When Mn2NiAl3 in P4/mmm is calculated with DFT-HSE06, the computed band gap is 0.0 eV.
When C15 TaV₂ (under uniaxial strain of -1% in the [110] direction) is calculated with HISS, the computed band gap is 0.0 eV. In experiments on unstrained TaV2 (C-15, Fd-3m), the band gap is 0 eV (a metal, no gap).
We ran HISS on Fe₂Co in Cmmm, orthorhombic and found that its computed band gap is 0.0 eV.
We ran mBEEF on In₂GaPSb₂ in P3m1, trigonal (same cell size and shape as In₂GaAsSb₂) and found that its computed band gap is 0.0 eV.
We ran HISS on Ti5Ni3 in P4/mmm and found that its computed band gap is 0.0 eV.
We ran DD-r²SCANH on gamma-TaNO ((100) in-plane biaxial strain of +2.4%, no out-of-plane cell relaxation) and found that its computed band gap is 3.3 eV. Experimentally, unstrained TaNO (C2/m) has a band gap of 2.03 eV (powder, optical).
When B₂NP in R3m, rhombohedral (-0.75% (0001) biaxial strain) is calculated with DFT-HSE06, the computed band gap is 0.8 eV.
We ran GW (G0W0 from r²SCAN) on Li₂H₄O₂BrI in Pmm2, orthorhombic and found that its computed band gap is 6.5 eV.
We ran DFT-HSE06 on In₂AlN₃ in P3m1, trigonal (at 5 GPa) and found that its computed band gap is 1.5 eV.
We ran TASK on InAu2AsS4 in P1 (at 2 GPa) and found that its computed band gap is 1.1 eV.
When In₄SiGe₃P₄ in Cm, monoclinic is calculated with DFT-HSE06, the computed band gap is 0.9 eV.
We ran DFT-HSE06 on In₆AlAs₆Sb in R3m, rhombohedral and found that its computed band gap is 0.0 eV.
When IrSn in Pnma (on the lattice of IrGe) is calculated with HISS, the computed band gap is 0.0 eV.
When GaAl2N3 in P4/nmm is calculated with DD-r²SCANH, the computed band gap is 4.3 eV. Experimentally, GaAl2N3 (alloy, P63mc) has a band gap of 4.87 eV (film, optical transmittance and reflectance).
When LiAlO2 in P41212 is calculated with r²SCAN+D3(BJ)-ATM, the computed band gap is 5.6 eV.
When SrGa in C2/m, monoclinic is calculated with DFT-HSE06, the computed band gap is 0.0 eV.